DFT results

r2SCAN predicts that MnVB<sub>4</sub> (I-4m2) has a volume of 8 A^3/atom.
r2SCAN+rVV10 gives CrAgBaTe<sub>3</sub> (P2<sub>1</sub>/m) a volume of 29 A^3/atom.
r2SCAN gives tetragonal Al2IrNi2PdTi2 (P-4m2, tetragonal) a volume of 14 A^3/atom.
r2SCAN gives SnInY<sub>4</sub>O (Cmcm) a volume of 25 A^3/atom.
r2SCAN predicts that Cd2(BO3)F (Pnma) has a volume of 12 A^3/atom.
r2SCAN+U+rVV10 predicts that CoAg<sub>2</sub>Cs<sub>3</sub>Cl<sub>9</sub> (P-3m1) has a volume of 26 A^3/atom.
r2SCAN gives SrMg2Au3 (Cmcm) a volume of 23 A^3/atom.
r2SCAN+rVV10 predicts that C<sub>2</sub>H<sub>20</sub>CuLi<sub>2</sub>N<sub>6</sub>O<sub>22</sub>P<sub>6</sub> (P-1) has a volume of 10 A^3/atom.
r2SCAN+rVV10 gives CeTl<sub>2</sub>RbI<sub>8</sub> (P-1) a volume of 42 A^3/atom.
r2SCAN+rVV10 gives PtRb<sub>2</sub>Cl<sub>4</sub> (P4/mmm) a volume of 31 A^3/atom.
r2SCAN gives CuAgSe (Cm) a volume of 20 A^3/atom. When CuAgSe (Pmmn) is measured, the volume is 17.57 Å³/atom (diffraction).
r2SCAN gives ZnAl8 (I4/mmm) a volume of 16 A^3/atom.
r2SCAN gives ordered Hf<sub>0.5</sub>Ti<sub>0.5</sub>Si (P2<sub>1</sub>/m) a volume of 16 A^3/atom.
r2SCAN predicts that Cu<sub>5</sub>Mn (C2/m) has a volume of 12 A^3/atom.
r2SCAN+rVV10 predicts that AuAc<sub>4</sub>S<sub>7</sub> (C2/m) has a volume of 27 A^3/atom.
r2SCAN gives SnGa<sub>3</sub>Zn (P2<sub>1</sub>/m) a volume of 20 A^3/atom.
r2SCAN gives Al2O3 (R3m) a volume of 9 A^3/atom. Experimentally, Al2O3 (R-3c) has a volume of 8.50 Å³/atom (diffraction).
r2SCAN gives LaMnC2 (Cc) a volume of 14 A^3/atom.
r2SCAN gives orthorhombic RbKAgF4 (Cmcm) a volume of 18 A^3/atom.
r2SCAN+rVV10 gives Ba<sub>4</sub>SiSeI<sub>2</sub> (P2/m) a volume of 42 A^3/atom.
r2SCAN gives IrY<sub>4</sub>Se<sub>3</sub> (Cmmm) a volume of 25 A^3/atom.
r2SCAN+rVV10 gives Bi6GeTe10 (R-3m) a volume of 34 A^3/atom.
r2SCAN gives Cu<sub>3</sub>CaP<sub>2</sub> (C2/m) a volume of 15 A^3/atom.
r2SCAN predicts that AlCoU (P-62m) has a volume of 17 A^3/atom.